At the r2SCAN level, scheelite-type PbMoO4 shows an ε_inf of 4.91.
At the PBE level, alpha-TeO2 shows an ε_inf of 5.51. When TeO2 (P41212) is measured, the electronic permittivity is 5.38 (alpha, tetragonal paratellurite, single crystal, along c, 300 K, FT-IR reflectance).
According to HSE06, wolframite-type MnMoO4 (r2SCAN+rVV10 optimized structure) (remark: on the structure from r²SCAN+rVV10) has an ε_inf of 6.44.
According to RPBE, Li2GeO3 [#36] has an ε_inf of 2.97.
At the PBE0 level, rock-salt RbBr [#225] shows an ε_inf of 2.36. In the lab, it shows an electronic permittivity of 2.34.
At the HSEsol level, CsCl-type CsI [Pm-3m] shows an ε_inf of 3.22. In experiments on CsI (Pm-3m), the electronic permittivity is 3 (mid-infrared, as embedding medium).
According to HSE06, orthoferrite TbFeO3 has an ε_inf of 5.00. Measurements on TbFeO3 (Pnma) find an electronic permittivity of 4.79 (orthorhombic perovskite, single crystal, along b, 300 K, infrared reflectivity fit).
At the PBEsol level, rock-salt NaF (based on the r2SCAN crystal structure) (remark: on the structure from r²SCAN) shows an ε_inf of 1.90. Experimentally, NaF (Fm-3m) has an electronic permittivity of 1.74 (NaCl structure, square of refractive index).